Simulation summary

crystal, space group, case, functional, volume per atom [Å^3/atom], experimental value
Bi2RuFeO6, R3, under uniaxial strain of +1.6% in the [0001] direction, DFT-r2SCAN, 12.6, -
CuGaI4, P2/m, -, MACE-MPA-0+D3(BJ) (machine-learned potential), 30.3, CuGaI4 (I-4): volume 35.91 Å³/atom (diffraction)
metallic silver, -, under uniaxial strain of +1.5% in the [110] direction, EAM (force field), 17.2, unstrained Ag (Fm-3m): volume 17.06 Å³/atom (diffraction)
PtAuSn2, P-3m1, -, optB86b-vdW, 21.6, -
TaMnB4, P6_3mc, ferromagnetic, DFT-PBEsol, 8.7, -
NbMoN2, P3m1, at 2 gigapascals, DFT-PBE, 12.6, -
ScPb2NbO6, Amm2, -, MACE-MPA-0 (machine-learned potential), 14.5, -
CdHgSeTe, R3m, -, LAK, 34.3, -
Ba3Lu2S6, I4/mmm, -, PET-OMAD-S (machine-learned potential), 28.2, -
K5CuSb2, R-3m, +1.2% biaxial strain in the (0001) plane, DFT-PBEsol, 35.6, -
LaYCF, R3m, -, DFT-PBEsol, 17.2, -
MoCl, R-3m, -, vdW-DF-C09, 17.0, -
Ga3AlN3Sb, P3m1, -, DFT-PBEsol, 14.8, -
ordered CdS0.75Se0.25, Cm, under biaxial strain of -4.5% in the (001) plane, PET-OMAD-S (machine-learned potential), 24.5, -
Pb3In2O5F2, I4/mmm, -, DFT-PBEsol, 15.6, -
AlB2P3, Cmcm, -, rev-vdW-DF2, 17.9, -